{"compound": "β-nickel monoaluminide", "method": "DFT-PBEsol", "a [Å]": 2.863, "density [g/cc]": 6.064, "avg. NN distance r_NN [Å]": 2.479, "shortest nearest-neighbor distance [Å]": 2.479, "experiment": "a = 2.88 Å, density = 5.9 g/cm³ (B2, approximate)"}
{"compound": "SnGePI", "system": "freestanding sheet", "method": "DFT (LDA)", "ionisation energy [eV]": 5.42}
{"compound": "Cr5Te5S3", "space_group": "Cm, #8", "method": "DFT-HSE06", "largest atomic spin magnetic moment [Bohr magnetons]": 2.971}
{"compound": "In4Al4As3PSb4", "space_group": "R3m", "method": "DFT-PBE", "formation energy per atom [eV/atom]": -0.22}
{"compound": "SnGeSeS", "system": "freestanding sheet", "method": "PBE0@PBE", "ionisation energy [eV]": 5.31}
{"compound": "Sb2SeSTe", "space_group": "P2/m, #10", "system": "Pb substituting for Sb (next to 2 S, 1 Se and 3 Te), 1 in every 16 substituted", "method": "vdW-DF-cx", "remark": "doubtful: it includes the strain energy of another functional's geometry", "ΔE_sub [eV]": -0.40}
{"compound": "(110) Hf5C2N3 surface", "space_group": "I4/mmm, #139", "system": "9.1 Å thick film", "method": "DFT-PBEsol", "calculated energy gap [eV]": 0.00}
{"compound": "Mg2Pd3O8", "space_group": "P6_3mc, #186", "system": "Cu substituting for Pd, 1 in every 6 substituted", "method": "DFT-r2SCAN", "remark": "doubtful", "total magnetic moment per cell [Bohr magnetons]": 1, "largest atomic spin magnetic moment [Bohr magnetons]": 0.370}
{"compound": "2H-NbS2", "space_group": "P63/mmc", "system": "sheet, 4 layers", "method": "PBE+D3(BJ)", "cleaving energy [J/m2]": 0.55}
{"compound": "Ti2CN", "space_group": "P4/mmm, #123", "system": "neutral vacancy on the N sublattice, biaxially strained by +1% in the (001) plane, supercell of 32 atoms, pure-element chemical potentials", "method": "DFT-PBEsol", "E_form [eV]": 2.96}
{"compound": "2H-barium manganese trioxide", "space_group": "P6_3/mmc, #194", "method": "DFT-PBE", "remark": "not the ground state", "largest atomic spin magnetic moment [Bohr magnetons]": 2.451, "experiment": "ordered moment = 1.31 μB (for Mn, 1.7 K, neutron powder diffraction)"}
{"compound": "(110) Fe2CoPd surface", "space_group": "P4/mmm, #123", "system": "5.7 Å thick film", "method": "DFT-PBEsol", "WF [eV]": 4.87}
{"compound": "Mg2SnSiN4", "space_group": "Pc, #7", "method": "DFT-PBE", "calculated energy gap [eV]": 2.37}
{"compound": "(111) PdRu3 surface", "space_group": "Pm-3m, #221", "system": "8.7 Å thick film", "method": "DFT-PBE", "WF [eV]": 5.03}
{"compound": "Sc2In2GaN5", "space_group": "R3m, #160", "system": "neutral N self-interstitial, periodic cell with 30 atoms", "method": "DFT-PBEsol", "calculated energy separation between the highest filled and lowest empty states [eV]": 0.000}
{"compound": "TaSnSe4", "space_group": "P2/m", "system": "sheet, 2 layers", "method": "DFT (LDA)", "mean density of states in a window of roughly ±0.2 eV centred on E_F [states/eV per atom]": 0.380}
{"compound": "AuGaTe2", "space_group": "R3m, #160", "method": "MACE-MPA-0 (machine-learned potential)", "lowest Γ-point phonon frequency excluding acoustic modes (imaginary reported as negative) [cm^-1]": 29.89}
{"compound": "PdNb2Se6", "system": "freestanding sheet", "method": "DFT-PBE", "WF [eV]": 5.17}
{"compound": "Al4SnO8", "space_group": "C2/m", "system": "neutral O vacancy (next to 1 Al), 26-atom cell, from the pure elements", "method": "revPBE", "remark": "doubtful: it includes the strain energy of another functional's geometry", "E_form [eV]": 4.46}
{"compound": "Ti2GaSi", "system": "(010)-oriented slab, thickness ≈ 10 Å, indices referred to the ordered cell, Ge substituted for the outermost Ga", "method": "DFT (LDA)", "net magnetization [μ_B/atom]": 0.13}
{"compound": "diiridium phosphide", "space_group": "Fm-3m, #225", "system": "Au substituting for Ir, 1 in every 16 substituted", "method": "DFT-PBE", "mean density of states in a window of roughly ±0.4 eV centred on E_F [states/eV per atom]": 0.278}
{"compound": "ZrSSe", "space_group": "P3m1, #156", "system": "freestanding sheet, 1 ML", "method": "HSE06@PBE", "CBM depth below vacuum [eV]": 4.70}
{"compound": "ordered In0.125Ga0.125Al0.75", "space_group": "Immm, #71", "method": "DFT-PBEsol", "formation energy per atom [eV/atom]": 0.08}
{"compound": "(11-20) ordered MgCl1.5Br0.5 surface", "space_group": "P-6m2, #187", "system": "4.3 Å thick film", "method": "HSE03", "calculated energy gap [eV]": 4.66}
{"compound": "(10-10) wurtzite gallium monophosphide surface", "space_group": "P6_3mc, #186", "system": "6.6 Å thick film", "method": "DFT (LDA)", "surface formation energy [J/m2]": 0.84, "experiment": "GaP (F-43m): surface energy = 2.6 J/m² (single crystal, (100) face, indentation bend fracture)"}
{"compound": "HfZrCN", "space_group": "R3m", "system": "neutral Zr-on-Hf antisite, under +2% of biaxial strain in the (0001) plane, 28-atom cell", "method": "DFT-PBE", "average outward displacement of the defect's nearest neighbors [Å]": 0.023, "maximum host-atom displacement [Å]": 0.031}
{"compound": "tantalum(IV) selenide", "space_group": "P6_3/mmc, #194", "system": "Bi substituting for Ta, 1 in every 8 substituted", "method": "PBE+D3(BJ)", "ΔE_sub [eV]": 3.42}
{"compound": "strontium pyrotantalate", "space_group": "Fd-3m, #227", "system": "neutral vacancy on the Sr sublattice, pure-element reservoirs, 44-atom supercell", "method": "DFT-PBE", "E_form [eV]": 7.84}
{"compound": "TiTaSi4", "space_group": "C2/m", "system": "(110) surface, 3.4 Å film", "method": "DFT-r2SCAN", "WF [eV]": 3.92}
{"compound": "SrAgAs", "space_group": "P6_3/mmc, #194", "system": "neutral vacancy on the Ag sublattice, pure-element reservoirs, 24-atom supercell", "method": "PET-MAD-S 1.6 (machine-learned potential)", "E_form [eV]": 0.27}
{"compound": "(110) ordered Ta0.5Nb0.5Ru surface", "space_group": "P4/mmm, #123", "system": "8.7 Å thick film", "method": "MACE-MPA-0 (machine-learned potential)", "surface formation energy [J/m2]": 2.16}
{"compound": "In6Se5S", "space_group": "Cm", "system": "sheet, 2 layers", "method": "r²SCAN+D3(BJ)", "remark": "doubtful", "ionisation energy [eV]": 5.93}